Simulation summary

crystal	symmetry	case	functional	remark	result	expt.
double perovskite WCoBa2O6	-	gap: own, wavelength: 193, period: 100, width: 30, height: 150	Meep, on r2SCAN with the gap of VASP's r2SCAN	-	wire-grid extinction ratio at 193 nm 8.0 dB; wire-grid transmittance at 193 nm 52 %	-
Mn3Rb2Te4	Ibam, orthorhombic	-	r²SCAN	without scattering by spins	lattice thermal conductivity along a at 300 K by the Boltzmann equation in r2SCAN 0.88 W/(m K); lattice thermal conductivity along b at 300 K by the Boltzmann equation in r2SCAN 0.83 W/(m K); lattice thermal conductivity along c at 300 K by the Boltzmann equation in r2SCAN 0.51 W/(m K); mean lattice thermal conductivity with one isotope of each element at 300 K by the Boltzmann equation in r2SCAN 0.74 W/(m K); lattice thermal conductivity in its best direction at 300 K by the Boltzmann equation in r2SCAN 0.88 W/(m K)	-
BeHgTe2	I-42d, tetragonal	(100) surface	r2SCAN+rVV10	-	surface energy 0.51 J/m²	-
A-type dysprosium oxide	-	-	PBE0	4f levels left out	theoretical band gap 6.48 eV	Dy2O3 (Ia-3): band gap = 4.9 eV (optical edge)
Lu4Ba3O9	R3, rhombohedral	wavelength: 355, thickness: 2000, diameter: 50, bias: 3, gap: HSE06, bands: hse06	AMSET (on HSE06's bands)	-	mobility of electrons in the photodiode 24.2 cm²/(V s); mobility of holes in the photodiode 2.5 cm²/(V s)	-
Al4Gd3SmO12	Pm, monoclinic	-	r²SCAN	4f moments left out; the magnetic order is undecided	net magnetic moment 0.35 μB per atom	-
rubidium tungstate (Rb2WO4)	Pnma, orthorhombic	-	r2SCANh	-	theoretical band gap 6.07 eV	-
Hf3C2As	P63/mmc, hexagonal	-	r2SCAN+rVV10	-	density 12.06 g/cm³; energy above competing phases -3 meV/atom; cohesive energy 7.61 eV/atom; states at Fermi level 0.29 per eV per atom	-
GaZnAg2	Fm-3m, cubic	-	Meep, on r2SCAN	-	wire-grid extinction ratio at 248 nm 11.0 dB; wire-grid transmittance at 248 nm 38 %	-
InBiBa2S5	Cmc21, orthorhombic	-	perturbation theory (r2SCAN)	-	electronic permittivity, as AMSET was given it 6.2	-
V2NaO4	Pmmn, orthorhombic	-	r2SCAN+U	-	theoretical band gap 0.33 eV	-
SnCa6O8	Fm-3m, cubic	-	r2SCAN with independent particles and HSE06's gap, at long wavelengths	-	long-wave birefringence by independent particles 0.000; long-wave refractive index by independent particles 1.79	-
tetragonal TlSe	I4/mcm	-	r2SCAN+rVV10	-	lattice thermal conductivity in its best direction at 300 K by the Boltzmann equation in r2SCAN 0.94 W/(m K)	-
Zr3Sn4Sb2	C222	-	r²SCAN	-	theoretical band gap 0.00 eV	-
scandium vanadate (ScVO4)	Cmcm, orthorhombic	(010) surface	r²SCAN	-	surface energy 0.79 J/m²	-
W3Si4	I4/mmm, tetragonal	-	r2SCAN, with independent particles	-	film's extinction coefficient k at 365 nm 2.23; film's refractive index n at 365 nm 3.85	-
CuLi	Fd-3m, cubic	-	r2SCAN, with independent particles	-	film's extinction coefficient k at 193 nm 1.23; film's refractive index n at 193 nm 0.61; thickness for an optical density of 3 at 193 nm 95 nm	-
Ti3GeC	Cmcm, orthorhombic	(150) surface	r²SCAN	-	work function 3.77 eV	-
Ni6SiAs	P4/mmm	(001) surface, no spin	r²SCAN	-	work function 4.34 eV	-
In8CoLi2	P4/mmm, tetragonal	-	r²SCAN	-	largest atomic moment 0.80 μB; magnetisation 0.00 T; size of the spin polarisation at Fermi level 0.00 %; lead of parallel spins over the best other order -10 meV per magnetic atom	-
Sn2CdMgAs4	I-4, tetragonal	-	HSE	-	theoretical band gap 0.78 eV	-
ordered Mg0.5Hg0.5Se	Pmn21, orthorhombic	-	r²SCAN	-	lattice thermal conductivity in its best direction at 300 K by the Boltzmann equation in r2SCAN 1.24 W/(m K)	-
Al3AgAs2Te2	Fmm2, orthorhombic	-	r²SCAN	-	density 4.65 g/cm³; energy above competing phases 88 meV/atom; cohesive energy 3.43 eV/atom	-
ordered CdTe0.5Se0.5	R3m, rhombohedral	-	r²SCAN	-	formation energy -0.65 eV per atom	-